Computed values

ZrNb₂C (P6₃/mmc) by PBEsol -> density 7.515 g/cm³, mean distance to the nearest neighbour 2.408 Å, lattice constant a 3.106 Å, lattice constant c 15.29 Å, mean distance from the Zr site to its 12 nearest neighbours 3.128 Å
Ge₅Si (P3m1), +0.75% (112̄0) biaxial strain by PBEsol (remark: without LO-TO splitting) -> top optical phonon 386 cm⁻¹
ScYAlN₃ (P3m1) by PW91 -> volume 11.5 Å³ per atom
rocksalt titanium monocarbide (Fm3̄m) by r2SCAN -> density of states within about 0.2 eV of the Fermi level 0.129 states/eV per atom, Drude plasma energy (mean over directions) 3.832 eV, resistivity times mean free path, ρλ (mean over directions) 23.18 10⁻¹⁶ Ω m²
CsNiCl3-type caesium cadmium bromide by SevenNet-0 (machine-learned potential) -> volume 37.2 Å³ per atom [lab value: CsCdBr3 (P63mc): volume 34.87 Å³/atom (293 K, diffraction)]
BaHgO₂ (R3̄m) by PBEsol -> calculated smallest direct gap 2.675 eV
ordered Ge₀.₁₂₅Si₀.₈₇₅ (P4̄m2) by PBEsol (remark: without LO-TO splitting) -> top optical phonon 499 cm⁻¹
Y₃Cu₂Au (P3̄m1) by LDA (remark: doubtful: it includes the strain energy of another functional's geometry) -> energy of formation -0.43 eV per atom
VGeSi (I4mm) by revPBE -> density of states within about 0.2 eV of the Fermi level 0.415 states/eV per atom, mean Fermi velocity 4.921 10⁵ m/s
4H-zinc sulphide (P6₃mc) by HSE06 -> calculated smallest direct gap 3.508 eV [lab value: band gap 3.85 eV (4H)]
ordered Sn₀.₂₅Si₀.₇₅ (P4̄m2), -2.4% uniaxial deformation along [100], cell otherwise fixed by GFN1-xTB (tight binding) -> energy relative to the unstrained cell 5.538 meV/atom, uniaxial stress, positive in tension -3.194 GPa
δ-AuSn (P63/mmc), at 6 GPa by PBEsol -> volume 21.3 Å³ per atom [lab value: AuSn (P63/mmc) at ambient pressure: volume 22.35 Å³/atom (diffraction)]
TiMoZrC (P63mc) by PBEsol -> volume 14.9 Å³ per atom
GaAs (gallium(III) arsenide), uniaxially strained by -1.2% along [110] by PBEsol -> calculated band gap 0.35 eV [lab value: unstrained GaAs (zincblende, F-43m): band gap 1.42 eV (300 K, spectroscopic ellipsometry)]
hcp Ru (P63/mmc), at 1.5 GPa by SCAN -> volume 13.3 Å³ per atom [lab value: Ru (P63/mmc) at ambient pressure: volume 13.57 Å³/atom (diffraction)]
B1 tantalum monocarbide by PBEsol -> Drude plasma energy (mean over directions) 8.293 eV, resistivity times mean free path, ρλ (mean over directions) 6.962 10⁻¹⁶ Ω m² [lab value: plasma energy 7.9 eV (fit to optical phase data)]
MgGeO3 (R-3c) by r2SCAN (remark: doubtful) -> hole mass (harmonic mean over directions) 1.159 m_e
KTlO₂ (R3̄m) by r2SCAN (remark: doubtful: it includes the strain energy of another functional's geometry) -> energy of formation -1.20 eV per atom
ScInN2 (R-3m), +5.4% shear strain between [0001] and [1-100] by PBEsol on HSE06 bands with spin–orbit coupling (remark: doubtful) -> electron mobility at 300 K (mean over directions) 129.0 cm²/(V s), hole mobility at 300 K (mean over directions) 130.2 cm²/(V s)
CsAu (cesium auride) (Pm3̄m) by r2SCAN -> volume 39.2 Å³ per atom [lab value: volume 38.60 Å³/atom (293 K, diffraction)]
211 MAX phase Nb₂AlC by PBE -> density of states within about 0.2 eV of the Fermi level 0.410 states/eV per atom
epsilon-titanium dihydride (I4/mmm), pressurized to 12 GPa by AM05 -> density of states within about 0.2 eV of the Fermi level 0.291 states/eV per atom, mean Fermi velocity 2.920 10⁵ m/s
WSiC₂ (P6₃mc) by PBEsol -> elastic constant C33 488.9 GPa, elastic constant C44 82.45 GPa, Poisson's ratio (Hill average) 0.290, longitudinal speed of sound in a polycrystal 6.766 km/s, transverse speed of sound in a polycrystal 3.681 km/s, elastic Debye temperature 540.8 K
perovskite KVF3 (Pm-3m) by PBEsol (remark: not the ground state) -> lowest optical phonon at the zone centre (negative if imaginary) 100.6 cm⁻¹
GaBP₂ (P3m1), pressurized to 1.5 GPa by WC -> volume 15.5 Å³ per atom
Ti3AlC (Pm-3m) by PBEsol -> density of states within about 0.4 eV of the Fermi level 0.640 states/eV per atom, shear modulus (Hill average) 109.0 GPa, Young's modulus (Hill average) 267.5 GPa, elastic constant C11 348.3 GPa, elastic constant C12 71.10 GPa, elastic constant C44 92.75 GPa [lab value: shear modulus 83.4 GPa (powder), Young's modulus 208.9 GPa (powder)]
2H-MoSSe (P6₃mc) by rev-vdW-DF2 (remark: without LO-TO splitting) -> top optical phonon 430 cm⁻¹ [lab value: MoSSe (P3m1): highest zone-centre phonon 442 cm⁻¹ (film, 1 layer, 10 K, Raman)]
CaGa4 (Fmmm) by PBE+D4 -> density of states within about 0.4 eV of the Fermi level 0.222 states/eV per atom
YScGa₂N₄ (P4mm) by PET-OMat-S (machine-learned potential) -> lowest optical phonon at the zone centre (negative if imaginary) -244.4 cm⁻¹
NiSi₃P₄ (I4̄2m), -4.5% (001) biaxial strain by PBEsol -> lowest optical phonon at the zone centre (negative if imaginary) 122.5 cm⁻¹
rutile germania (P4₂/mnm), +3% (001) biaxial strain by PBEsol -> elastic constant C33 545.8 GPa, elastic constant C44 122.6 GPa, energy relative to the unstrained cell 16.29 meV/atom, mean in-plane stress, positive in tension 8.823 GPa, Poisson's ratio (Hill average) 0.216, longitudinal speed of sound in a polycrystal 7.429 km/s [lab value: unstrained GeO2 (P42/mnm): C44 161.5 GPa (single crystal, ultrasonics); unstrained GeO2 (rutile structure, P42/mnm): C33 599.4 GPa (298 K); unstrained GeO2 (rutile, P42/mnm): longitudinal speed of sound 8.56 km/s (298 K); unstrained GeO2 (tetragonal, P42/mnm): Poisson's ratio 0.26]
YPd2In (Fm-3m), on the lattice of YAu2In by PBEsol -> density of states within about 0.2 eV of the Fermi level 0.533 states/eV per atom, mean Fermi velocity 6.620 10⁵ m/s